r2SCAN meta-GGA predicts that Cd3SiO5 [P-43m] has a calculated bandgap of 0.73 eV.
HSE06 hybrid DFT predicts that MgAl2S4 [Fd-3m] has a calculated bandgap of 3.50 eV. In experiments on MgAl2S4 (Pnma), the band gap is 4.33 eV (single crystal, 13 K, optical absorption).
r2SCAN meta-GGA predicts that LaB2C2 [P4/mbm] has a calculated bandgap of 0.00 eV.
r2SCAN meta-GGA predicts that K5Nb3O10 [R3m] has a calculated bandgap of 3.35 eV.
DD-RSH-CAM with spin-orbit coupling predicts that KAuS [Cmcm] has a calculated bandgap of 4.02 eV.
HSE06 hybrid DFT gives Mg2CdAs2 [P-3m1] a calculated bandgap of 0.78 eV.
r2SCAN meta-GGA gives LiCuAl5 [P4/mmm] a calculated bandgap of 0.00 eV.
HSE06 hybrid DFT gives AcZn3N3 [P63/mmc] a calculated bandgap of 1.52 eV.
HSE06 hybrid DFT predicts that Hg3(SO4)S2 [Cm] has a calculated bandgap of 3.56 eV.
HSE06 hybrid DFT gives Na2PdC2 [P-3m1] a calculated bandgap of 1.46 eV. As measured, it has a smallest direct gap of 2.09 eV (powder, diffuse reflectance).
HSE06 hybrid DFT predicts that tin(II) tetraborate [P21212] has a calculated bandgap of 4.92 eV.
r²SCAN+rVV10 predicts that Tl2NiSe2 [Pbam] has a calculated bandgap of 0.00 eV.
r2SCAN meta-GGA gives Sr2NiZrO6 [R-3] a calculated bandgap of 1.12 eV.
HSE06 hybrid DFT gives K2ThWO6 [Fm-3m] a calculated bandgap of 3.91 eV.
r2SCAN meta-GGA gives LiRuCuSi [P42/mmc] a calculated bandgap of 0.00 eV.
HSE06 hybrid DFT predicts that Cs2NiAs2 [Cmcm] has a calculated bandgap of 1.59 eV.